| compound | symmetry | system | functional | remark | result | measured |
|---|---|---|---|---|---|---|
| palladium diselenide (PdSe$_{2}$) | Pa-3, no. 205 | (100) surface, slab thickness = 6.2 Å | DFT (PBEsol) | - | work function 5.04 eV | PdSe2 (puckered pentagonal layered, Pbca): work function 4.88 eV (film, 20 layers, Kelvin probe force microscopy) |
| La$_{2}$PtAu | Amm2, no. 38 | (010) surface, slab thickness = 7.9 Å | DFT (PBEsol) | - | average nearest-neighbor distance 2.897 Å; film thickness measured between the outermost atomic centers 5.900 Å; shortest interatomic distance 2.811 Å | - |
| zinc-blende CdTe | F-43m | (110) surface, 6.9 Å film | DFT (PBEsol) | - | EA 3.74 eV | CdTe (zinc blende, F-43m): electron affinity 4.28 eV (300 K) |
| Pd$_{2}$Ga | Pnma, no. 62 | (001) surface, slab thickness = 7.8 Å | r2SCAN+rVV10 | - | density of states N(E) averaged over approximately E$_{F}$ ± 0.2 eV 0.316 states/eV per atom | - |
| Hf$_{3}$CN$_{2}$ | P2/m, no. 10 | - | DFT (r2SCAN) | - | lattice constant a 5.579 Å; unit-cell edge length b 3.222 Å; lattice parameter c 7.880 Å | - |
| tetragonal BiOCl | P4/nmm | sheet, 2 layers | PBE+D3(BJ) | - | energy of cleavage 0.44 J m-2 | - |
| Ni$_{3}$Cu$_{2}$Ag$_{3}$Sn$_{4}$ | P2/m, no. 10 | - | MACE-MPA-0 (machine-learned potential) | - | incompressibility 67 GPa | - |
| CdCl2-type CoCl2 | R-3m | sheet, 5 layers | rVV10 | - | EA 6.08 eV | - |
| nickelous oxide (NiO) | Fm-3m, no. 225 | neutral Ni vacancy, 32-atom simulation cell | DFT (PBEsol) | - | density of states N(E) averaged over approximately E$_{F}$ ± 0.4 eV 0.852 states/eV per atom; degree of spin polarisation around E$_{F}$ -16.26 % | - |
| CaCl2-type germanium(IV) oxide | - | N replacing O, -1% (100) epitaxial strain, dopant fraction 1/16 | HSEsol | doubtful | calculated width of the largest electronic gap close to E$_{F}$ 2.818 eV | undoped GeO2 (rutile, P42/mnm): band gap 4.68 eV |
| Zn$_{3}$STe$_{2}$ | I-4m2, no. 119 | (100) surface, slab thickness = 4.2 Å | hybrid DFT (HSE06) | - | ionisation energy 5.78 eV | - |
| In$_{4}$Ga$_{2}$P$_{3}$As$_{3}$ | Cm, no. 8 | neutral antisite Ga on the In sublattice (site 3 of 4), 36-atom simulation cell | DFT (r2SCAN) | - | mean outward displacement of first-shell atoms from the defect site -0.144 Å; maximum atomic displacement in the host lattice 0.147 Å | - |
| V2ZnAl | P4/mmm | (110) surface, 5.5 Å film | DFT (PBE) | - | calculated E$_{gap}$ 0.00 eV | - |
| chromium silicon tritelluride (CrSiTe$_{3}$) | R-3, no. 148 | neutral antisite Si on the Te sublattice, 30-atom simulation cell | rVV10 | doubtful: the moment doesn't fit the electron count, so bands are partly filled on this k-mesh | calculated ε(lowest unoccupied) − ε(highest occupied) 0.000 eV | - |
| Ti$_{2}$TaVSi$_{4}$ | Pmm2, no. 25 | - | DFT (PBE) | - | lattice constant a 3.518 Å; unit-cell edge length b 7.489 Å; lattice parameter c 4.432 Å | - |
| PbBi | P4/mmm, no. 123 | (110) surface, slab thickness = 10.0 Å | DFT (PBE) | - | average nearest-neighbor distance 3.387 Å; film thickness measured between the outermost atomic centers 7.303 Å; shortest interatomic distance 3.337 Å | - |